Calculated properties

Crystal, Symmetry, System, observed, Method, Remark, Result
CuPbAsO4, P-1, "(010) surface, 11.4 Å film", -, PBEsol, -, "calculated direct gap Eg,dir 2.033 eV"
Ge6SnSe8, R-3, "sheet, 2 layers", -, r2SCAN, -, "calculated direct gap Eg,dir 0.874 eV"
monoclinic IrBiSe, P21/c, "(100)-oriented surface, 12.7 Å thick film", -, HSE06, -, "calculated direct gap Eg,dir 0.624 eV"
WTe2, P-6m2, "sheet, 2 layers", -, HSE06, -, "calculated direct gap Eg,dir 1.419 eV"
tetragonal Sr2TeH2, I4/mmm, "(100)-oriented surface, 8.2 Å thick film", -, HSE06, -, "calculated direct gap Eg,dir 1.246 eV"
orthorhombic MgZnSe2, Pna21, "(100)-oriented surface, 10.6 Å thick film", -, HSE06, -, "calculated direct gap Eg,dir 3.184 eV"
tetragonal GeSi3, P-4m2, "(100)-oriented surface, slab thickness 13.6 Å, H-passivated", -, HSE06, -, "calculated direct gap Eg,dir 1.423 eV"
K4AgCl5, I4, "(110) surface, 13.5 Å film", -, HSE06, -, "calculated direct gap Eg,dir 4.613 eV"
orthorhombic Rb2Au2SeTe, Amm2, -, -, HSE06, "doubtful: the cells may differ in a second way, such as a distortion that only some of them made, so their differences needn't come from the stated change", "calculated direct gap Eg,dir 2.783 eV"
monoclinic RhPoAt, C2/m, "freestanding sheet, 2-layer-thick film", -, TASK, -, "calculated direct gap Eg,dir 1.028 eV"
tetragonal InAl2As2Sb, I-4m2, -, -, HSE06, -, "calculated direct gap Eg,dir 1.381 eV"
tetragonal HfGeO4, I41/amd, "(100)-oriented surface, 10.0 Å thick film", -, HSE12s, -, "calculated direct gap Eg,dir 5.508 eV"
Pb3SnSe4, -, "(110)-oriented film, ~12 Å slab cut parallel to {100} of the cubic parent structure, with Cd occupying the outermost Sn sites", -, HSE06, -, "calculated direct gap Eg,dir 1.091 eV"
tetragonal CdSn4Te5, I4, "(110)-oriented surface, 13.9 Å thick film", -, mTASK, -, "calculated direct gap Eg,dir 0.923 eV"
orthorhombic HPN2, P212121, -, -, LDA, -, "calculated direct gap Eg,dir 4.794 eV"
orthorhombic GaO, Immm, "(100)-oriented surface, 9.8 Å thick film", -, OFR2, -, "calculated direct gap Eg,dir 0.844 eV"
monoclinic NaAgF2, C2/m, -, -, r2SCAN+D4, -, "calculated direct gap Eg,dir 3.608 eV"
tetragonal Cs2CaCl2I2, I4/mmm, -, -, r2SCAN, -, "calculated direct gap Eg,dir 4.962 eV"
monoclinic MgZn2Te3, Cc, "(010)-oriented surface, 19.8 Å thick film", -, HSE06, -, "calculated direct gap Eg,dir 2.657 eV"
BaSe2S, P-421m, "(100) surface, 10.6 Å film", -, HSE03, -, "calculated direct gap Eg,dir 1.806 eV"
tetragonal Ca2ZnN2, I4/mmm, -, "smallest direct gap = 1.9 eV (crystalline Ca2ZnN2, powder)", vdW-DF-cx, -, "calculated direct gap Eg,dir 1.059 eV"
orthorhombic PdGeS3, Cmc21, -, -, HSE12, -, "calculated direct gap Eg,dir 2.536 eV"
monoclinic Ge6TeSe5, Cm, "(010)-oriented surface, 17.8 Å thick film", -, LAK, -, "calculated direct gap Eg,dir 0.877 eV"
trigonal RbK3Na2As2, P3m1, "(11-20)-oriented surface, 5.3 Å thick film", -, HISS, -, "calculated direct gap Eg,dir 0.683 eV"
monoclinic RbNaZnS2, C2/c, -, -, HISS+SOC, -, "calculated direct gap Eg,dir 3.866 eV; directionally averaged hole effective mass (harmonic mean) 1.008 m₀"
KNaGe2As2, -, "(11-20)-oriented film, around 8 angstroms thick, outermost sodium swapped out for silver", -, r2SCAN, "doubtful: the cells may differ in a second way, such as a distortion that only some of them made, so their differences needn't come from the stated change", "calculated direct gap Eg,dir 0.961 eV"
W3Mo2S5Se5, Cm, "sheet, 2 layers", -, optB88-vdW, -, "calculated direct gap Eg,dir 1.575 eV"
HfPt2S6, R-3, "sheet, 2 layers", -, r2SCAN+D3(BJ), -, "calculated direct gap Eg,dir 1.675 eV"
CsK2Cl3, Immm, "(010) surface, 13.1 Å film", -, r2SCAN, -, "calculated direct gap Eg,dir 5.544 eV"
PbFI, P4/nmm, -, -, HSE06, -, "calculated direct gap Eg,dir 2.613 eV"
gersdorffite-Pca21 (NiAsS), -, "(100)-oriented surface, 5.6 Å thick film", -, HSE06, doubtful, "calculated direct gap Eg,dir 0.307 eV"
tetragonal Na2LiPSe4, I-4, "(100)-oriented surface, 14.2 Å thick film", -, HSE06, -, "calculated direct gap Eg,dir 2.541 eV"